First-principles data

When tetragonal ZrO2 (P42/nmc) whose O sites are 3.12% vacant, uncompensated (lattice-matched to the (001) plane of the polar phase at -2% biaxial strain, in its own lowest-energy orientation, Zr32O62 supercell) is calculated with r2SCAN+rVV10, the volume per cation site is 32.76 Å³ and the mean in-plane stress (positive if tensile) is -6.8 GPa. We ran RPBE on CsCl-type ScCu and found that its lattice constant a is 3.297 Å. In experiments on ScCu (Pm-3m), a = 3.256 Å (diffraction). When an O atom (bonded to 3 In and 1 Ga; to 2 In and 1 Ga without the defect; 3.57 Å from the defect) at an O vacancy (charge +2; the missing O was bonded to 1 In and 2 Ga; nearest metals Ga at 1.8 Å, Ga at 2.2 Å, In at 2.7 Å, Ga at 3.5 Å and Ga at 3.5 Å) in amorphous indium gallium oxide with an atomic In:Ga ratio of 1:2 is calculated with DFT-r2SCAN (remark: not checked against measurements; a learned potential made the glass; includes a lasting rearrangement of the glass; without the cell's charged background, about 0.2 eV higher per unit of positive charge; with the core hole its sign may differ), the initial-state O 1s binding-energy shift (relative to its element's mean in the defect-free film) is -0.06 eV and the initial-state O 1s binding-energy shift (relative to the same atom without the defect) is -0.18 eV. When the elementary step SiH3OC(CH3)(CHC(CH3)(O))(ads) → acac(ads) + SiH3(ads) on the Rh(211) surface (acac: acetylacetonate) is calculated with rev-vdW-DF2 (remark: this method missed its lab check; a lower, chelated state may have been missed; the path may rise further; it probably has a faster way to split; only an estimate, as no saddle converged; further bonds break past the saddle), the activation barrier from the adsorbed reactant is 0.16 eV. When H2 adsorbed on the Hf/N termination of HfN(100) is calculated with detailed balance with unit sticking on rev-vdW-DF2 (remark: this method missed its lab check on binding energies; the program warned about an electronic state), the log10 of the desorption rate constant in s⁻¹ (200 °C) is 12.4, the log10 of the desorption rate constant in s⁻¹ (300 °C) is 12.5 and the log10 of the desorption rate constant in s⁻¹ (400 °C) is 12.6. When the gas-phase dissociative electron attachment e⁻ + SiMeCl3 → SiMeCl2 + Cl⁻ is calculated with ωB97M-V//ωB97X-D3(BJ) (remark: not checked against measurements), the thermochemical threshold energy at 0 K is 1.29 eV. When gaseous EtCpH (name: 1-ethylcyclopentadiene) is calculated with r2SCAN-D4//ωB97X-D3(BJ) (remark: this method's mean absolute error is over its lab check's limit), the vertical ionization energy is 7.84 eV. When a pair of neutral Pd and W atoms in vacuum (lowest-lying state found, unrestricted orbitals) is calculated with scalar-relativistic ωB97M-V (remark: unlike r2SCAN's), the net number of unpaired spins (1.6 Å apart) is 2. When GaEt3 adsorbed on fluorinated monoclinic HfO2(001), with 7.6 bridging F per nm² (molecular adsorption, coverage 0.95 nm⁻²) is calculated with r2SCAN+rVV10 (remark: one of several forms of this termination; the surface is metastable, as it has a lower form), the deformation energy of the surface is 0.34 eV, the deformation energy of the adsorbate is 0.59 eV, the interaction energy of the deformed adsorbate and surface is -2.35 eV and the nonlocal dispersion term of the adsorption energy is -0.67 eV. We ran r2SCAN+rVV10 on FE Hf0.5Zr0.5O2(111) (Pca2_1) between (111)-oriented nickel plates with no voltage across them (6 cation planes thick, ordered alloy, fcc Ni strained to fit the film, abrupt single-domain model, polarization counted from cubic fluorite, at the interface that the polarization points away from) (remark: not checked against measurements) and found that its areal density of contacts from the film's Hf to the electrode's Ni is 13.3 per nm², its shortest length of contacts from the film's Hf to the electrode's Ni is 2.86 Å and its mean length of contacts from the film's Hf to the electrode's Ni is 3.16 Å. When e + CH3CCl3 → Cl + CH3CCl2+ + 2e (dissociative ionization, gas phase) (parent molecule: 1,1,1-trichloroethane) is calculated with ωB97M-V//ωB97X-D3(BJ), the thermochemical threshold energy at 0 K is 10.72 eV. When a Ga atom (bonded to 4 O; 2.49 Å from the defect) at interstitial H (charge -1; as H on metal; nearest metals Zn at 1.6 Å, In at 2.1 Å, Zn at 2.5 Å, Ga at 2.5 Å and Zn at 3.2 Å) in amorphous oxide with a metal composition of In:Ga:Zn = 2:1:2 is calculated with HSE06 on r2SCAN geometries (remark: such values missed their lab check; a learned potential made the glass; usually not the lowest form at this charge; includes a lasting rearrangement of the glass), the quadrupole coupling C_Q of ⁷¹Ga is -23.6 MHz. We ran harmonic transition-state theory on RPBE//rev-vdW-DF2 on the reaction Mo(PhEt)2* → Mo(cyclo[C(CHCH3)CHCHCHCHCH])(PhEt)* + H* on Mo(110) precovered with 9.1 H per nm² (1.75 nm² cell, PhEt: ethylbenzene) (remark: may be too fast, as any rise to the separated fragments isn't counted; the reactant is unbound in this method, so this means little) and found that its log10 of the forward rate constant in s⁻¹ (200 °C) is 10.5, its log10 of the forward rate constant in s⁻¹ (300 °C) is 11.0 and its log10 of the forward rate constant in s⁻¹ (400 °C) is 11.3. When gaseous Ti(SiCl3)Cl3 (name: trichloro(trichlorosilyl)titanium) is calculated with PBE0-D3(BJ)//ωB97X-D3(BJ) (remark: not checked against measurements), the vertical ionization energy is 9.66 eV, the adiabatic ionization energy (the cation is rearranged) is 7.56 eV, the vertical electron affinity is 2.61 eV, the adiabatic electron affinity is 3.25 eV and the anion vertical detachment energy is 3.66 eV. We ran r2SCAN on r2SCAN+rVV10 geometries on a surface N atom (bonded to 2 H and Si, and to Zn of the adsorbate; level with the adsorbate-free surface's top heavy atom) beside intact adsorbed ZnMe2 on β-Si3N4(0001) with 6.0 NH2 and 6.0 NH per nm² (coverage 0.67 per nm²) and found that its Bader charge of N (ground state) is -1.60 e and its Bader charge of N (with the core hole, counting its charge) is -1.45 e. When the gas-phase dissociative electron attachment e⁻ + MoO2(NEt2) → MoO(NEt2)⁻ + O is calculated with PBE0-D3(BJ)//ωB97X-D3(BJ) (remark: not checked against measurements), the thermochemical threshold energy at 0 K is 5.81 eV. We ran binary-encounter-Bethe (BEB) theory on Hartree-Fock orbitals with an ωB97M-V threshold on gaseous InCl3 (name: indium trichloride) (remark: not checked against measurements) and found that its total electron-impact ionization cross section at 12 eV is 0.0268 Å², its total electron-impact ionization cross section at 15 eV is 1.50 Å², its total electron-impact ionization cross section at 20 eV is 4.69 Å², its total electron-impact ionization cross section at 30 eV is 8.62 Å², its total electron-impact ionization cross section at 50 eV is 11.9 Å² and its total electron-impact ionization cross section at 70 eV is 12.6 Å². We ran PBE0-D3(BJ) on r2SCAN+rVV10 geometries on the reaction Si-C + HF → Si-F + H-C of one molecule with one Si-C bond in amorphous Si46N32C26H28 (SiCN:H, [H] = 21 at.%) (single site chosen for low TS energy, bond length: 2.03 Å, attacked Si coordination: 2 N + 2 C, leaving C coordination: 4 Si, angles to the bond at that C: 112°, 121°, 131°) (remark: the same calculation in r2SCAN+rVV10 missed its lab check on reaction energies; the glass is a bond-switching model; this glass's gap and easiest reactions may be those of defects) and found that its reaction energy (from the free gas and the empty glass, negative if favourable) is -1.75 eV. We ran RPBE on a single Ir atom adsorbed on the Co(0001) surface at a biaxial tensile strain of 3% and found that its distance to the nearest Co atom (at its lowest site) is 2.36 Å, its height above the clean surface's outermost atom (at its lowest site) is 1.78 Å, its Bader charge (at its lowest site) is -0.49 e, its magnitude of its Hirshfeld spin moment (at its lowest site) is 1.46 μB and its energy in the hcp hollow less that in the fcc hollow is -0.131 eV. We ran r2SCAN + T-matrix and Boltzmann transport on Er_Zn in ZnO (zinc oxide) (q = +1, defect density 1×10²⁰ cm⁻³, without phonon-carrier scattering, orientational average) (remark: this method missed its lab check on dopants that give free carriers; the defect's scattering is probably a little low) and found that its lattice thermal conductivity at 300 K (free paths limited by boundaries to 20 nm) is 9.22 W/(m K), its lattice thermal conductivity at 300 K (free paths limited by boundaries to 100 nm) is 15.6 W/(m K) and its lattice thermal conductivity at 300 K (free paths limited by boundaries to 1000 nm) is 21.3 W/(m K). When an O atom (bonded to 4 Ga; 3.28 Å from the defect) at an O vacancy (charge +2; the missing O was bonded to 4 Ga; nearest metals Ga at 2.1 Å, Ga at 2.2 Å, Ga at 2.3 Å, Ga at 2.4 Å and Ga at 3.3 Å) in amorphous Ga2O3 is calculated with DFT-r2SCAN (remark: not checked against measurements; a learned potential made the glass; without the cell's charged background, about 0.2 eV higher per unit of positive charge; with the core hole its sign may differ), the initial-state O 1s binding-energy shift (relative to its element's mean in the defect-free film) is 0.37 eV and the initial-state O 1s binding-energy shift (relative to the same atom without the defect) is 0.06 eV. When the reaction O2* → 2 O* on Ru(0001) precovered with 5.9 C2H5 per nm² (1.02 nm² cell) is calculated with harmonic transition-state theory on r2SCAN+rVV10//rev-vdW-DF2 (remark: the same calculation in rev-vdW-DF2 missed its lab check on clean surfaces' barriers; no saddle was found on the path), the log10 of the backward rate constant in s⁻¹ (300 °C, per site at unit coverages) is -23.1. When H_P in zinc-blende aluminum phosphide (No. 216) (neutral, H relaxed off-center, resembling a vacancy-interstitial pair) is calculated with HSE06 (partly with r2SCAN force constants) + T-matrix and Boltzmann transport (remark: the same calculation in r2SCAN missed its lab check), the lattice thermal conductivity at 300 K (1e17 defects/cm³) is 105 W/(m K), the lattice thermal conductivity at 300 K (1e18 defects/cm³) is 102 W/(m K), the lattice thermal conductivity at 300 K (1e19 defects/cm³) is 84.0 W/(m K), the lattice thermal conductivity at 300 K (1e20 defects/cm³) is 40.4 W/(m K) and the lattice thermal conductivity at 300 K (1e21 defects/cm³) is 13.4 W/(m K). We ran DFT-r2SCAN on TaMo2B2 (No. 127) (r2SCAN-relaxed structure) and found that its mean Fermi velocity is 5.38 ×10⁵ m/s. We ran RPBE//rev-vdW-DF2 on the decomposition of chemisorbed or physisorbed SiCl3N(CH3)2 to surface-bound SiCl2N(CH3)2 and Cl on Co/Si-terminated CoSi(100) (remark: an adsorbed state has a lower form, perhaps behind a barrier; DFT didn't follow the whole path; the reactant is unbound in this method, so this means little) and found that its activation barrier from the adsorbed reactant is 0.51 eV. We ran PBE0-D3(BJ)//ωB97X-D3(BJ) on the gas-phase dissociative electron attachment e⁻ + AlMe(hfac) → AlMe + hfac⁻ (hfac: hexafluoroacetylacetonato) (remark: not checked against measurements) and found that its thermochemical threshold energy at 0 K is 1.32 eV. We ran r2SCAN on r2SCAN+rVV10 geometries on an isolated slab with 4 metal-atom layers built from bulk antipolar Pbca ZrO2 in the (001) orientation (Miller indices referred to a 10.1 × 5.3 × 5.1 Å cell, clean surface) (remark: not checked against measurements; it may have no barrier to the lower form; only metastable) and found that its surface energy (mean of both faces) is 1.76 J/m2, its energy relative to the bulk monoclinic (P21/c) phase is 768.0 meV per cation and its magnitude of the difference between its faces' vacuum levels is 0.00 eV. We ran DFT-HSE06 on Al_Hf in HfZrO4 (HZO) (No. 7) (polar orthorhombic phase, Hf and Zr in alternate (001) planes, charge 0, spin 1/2, about C1 symmetry, nucleus: O with 1 Hf at 2.02 Å and 2 Zr at 2.02 to 2.12 Å, 2.81 Å from the atom with the most spin) (remark: a lower, rearranged state exists) and found that its net p spin on the atom (in its PAW sphere) is 0.013 electrons. We ran r2SCAN+rVV10 on O-doped puckered SnS monolayer, O on the S sublattice, free-standing (remark: an unsure charge correction; such values missed their lab check) and found that its transition level above valence band (+2/0) is -0.28 eV, its transition level below conduction band (+2/0) is 2.15 eV and its transition level relative to the vacuum level (+2/0) is -5.23 eV. When the reaction P-O + HCl → P-Cl + H-O of one molecule with one P-O bond in P-doped silica glass (PSG, atomic P/Si = 1/8, Si32P4O74 supercell) (one typical site, d(P–O) = 1.56 Å, ∠P–O–Si = 144°, attacked P coordination 4 O, leaving O coordination 1 P + 1 Si) is calculated with rev-vdW-DF2 on r2SCAN+rVV10 geometries (remark: not checked against measurements; the glass is a bond-switching model), the energy of the molecule beside the bond before it reacts (relative to the free gas and the empty glass) is -0.43 eV. We ran DD-PBE0 on HSE06 geometries on the Ge_Si–Cr_i center in Si (silicon) (charge +1, spin 5/2, about C2v symmetry, nucleus: Si with 4 Si at 2.35 to 2.36 Å, 4.53 Å from the atom with the most spin, mean of 4 alike) and found that its net spin on the atom (in its Voronoi cell) is 0.010 electrons. When an unsupported 4.05-nm-thick nanosheet with (111) faces, made of Au (gold) (No. 225) (d = 17 ML, current parallel to [1-21], T = 300 K) is calculated with RPBE on rescaled r2SCAN geometries (remark: not checked against measurements), the ballistic conductance per width (Fermi level shifted by -0.2 eV) is 41.4 G₀/nm, the ballistic conductance per width (Fermi level shifted by -0.1 eV) is 41.9 G₀/nm, the ballistic conductance per width (Fermi level shifted by +0.1 eV) is 43.0 G₀/nm and the ballistic conductance per width (Fermi level shifted by +0.2 eV) is 43.3 G₀/nm.